Calculated properties

r²SCAN predicts that Rb2HfO2(OH)2 (C2/m) has a volume of 14.4 Å³/atom.
r²SCAN predicts that LaRuGa₃ (Pm3̄m, no. 221) has a volume of 19.0 Å³/atom.
r²SCAN gives MgAu₅Zn (P4/mmm, no. 123) a volume of 17.7 Å³/atom.
r²SCAN gives LaAu₂GaSi (P4/nmm, no. 129) a volume of 20.1 Å³/atom.
r²SCAN predicts that Ca2Ni3AlSi4 (P-4m2) has a volume of 15.6 Å³/atom.
r2SCAN+rVV10 gives Ni2TiTe3 (P21/m) a volume of 22.6 Å³/atom.
r2SCAN+U gives Fe3O2F2 (Pmma) a volume of 12.0 Å³/atom.
r²SCAN predicts that In₂Ga₉Sn (P4/mmm, no. 123) has a volume of 20.3 Å³/atom.
r2SCAN+rVV10 predicts that CsBaAs3 (C2/m) has a volume of 34.8 Å³/atom.
r2SCAN+rVV10 predicts that MgC₂O₄·2H₂O (Fddd, no. 70) has a volume of 9.7 Å³/atom. In the lab, it shows a volume of 10.14 Å³/atom (290 K, diffraction).
r²SCAN gives Ba2Mg12Ag7 (P-6) a volume of 23.0 Å³/atom.
r²SCAN gives CaAlGeF (P4/nmm, no. 129) a volume of 17.9 Å³/atom.
r²SCAN gives HfFe2SiC (Cmcm) a volume of 12.3 Å³/atom.
r²SCAN predicts that VPd₆In (P4/mmm, no. 123) has a volume of 15.2 Å³/atom.
r²SCAN predicts that Ti₄Co₃Zn (Pmmm, no. 47) has a volume of 13.8 Å³/atom.
r2SCAN+rVV10 predicts that Cs2CuHgBr5 (Cmc21) has a volume of 35.3 Å³/atom.
r²SCAN gives SrAg₂Ga₂ (I4/mmm, no. 139) a volume of 22.2 Å³/atom.
r²SCAN predicts that ErCo₂Ge₂ (I4/mmm, no. 139) has a volume of 15.5 Å³/atom.
r²SCAN gives Y₃RhGa₃Si₂ (P6̄2m, no. 189) a volume of 19.1 Å³/atom.
r²SCAN gives Sc₂O₂Se (P3̄m1, no. 164) a volume of 14.3 Å³/atom.
r2SCAN+U predicts that Rb₃Y₃NpO₈ (R3̄m, no. 166) has a volume of 18.5 Å³/atom.
r²SCAN gives Zr4CSb2As (P-3m1) a volume of 20.2 Å³/atom.
r²SCAN gives AcSnSbO₆ (P3̄1c, no. 163) a volume of 15.0 Å³/atom.
r²SCAN gives Mo3MnB3 (Cmcm) a volume of 10.5 Å³/atom.